First-principles data

We ran DFT-r2SCAN on protactinium platinum silicide (PaPtSi) in I41md and found that its density is 12.70 g/cm³, its energy above competing phases is 22 meV/atom, its cohesive energy is 6.61 eV/atom and its states at Fermi level is 1.02 per eV per atom.
When thortveitite-type magnesium pyrophosphate is calculated with DFT-r2SCAN, the volume is 10.7 Å³ per atom. Experiment gives it a volume of 10.69 Å³/atom (diffraction).
When NbV4O5 in I4/m is calculated with r2SCAN+U, the formation energy is -1.71 eV per atom.
When calcium gadolinium arsenide (Ca2GdAs2) in R-3m is calculated with DFT-r2SCAN, the computed band gap is 0.00 eV.
When Cr2O3F3 in Fdd2 is calculated with r2SCAN+rVV10, the formation energy is -2.26 eV per atom.
When rock-salt strontium sulfide is calculated with DFT-HSE06, the volume is 27.4 Å³ per atom. As measured, it has a volume of 27.27 Å³/atom (diffraction).
We ran r2SCAN+rVV10 on sodium lead sulfide (Na2Pb2S3) in C2/c and found that its volume is 26.6 Å³ per atom.
We ran DFT-r2SCAN on RbBeF3 in P212121 and found that its density is 3.14 g/cm³, its energy above competing phases is -2 meV/atom and its cohesive energy is 4.81 eV/atom.
When Mn3Ni4Be2Bi in P4/nmm is calculated with r2SCAN+rVV10, the net magnetic moment is 0.00 μB per atom.
When lithium terbium sulfide (LiTbS2) in R-3m is calculated with DFT-HSE06 (remark: 4f levels left out), the computed band gap is 2.73 eV.
When strontium calcium lead oxide (SrCaPb2O6) in Pmn21 is calculated with DFT-r2SCAN, the net magnetic moment is 0.00 μB per atom.
When chromium tungsten oxide (CrW2O6) in P42/mnm is calculated with r2SCAN+U, the computed least direct gap is 0.74 eV.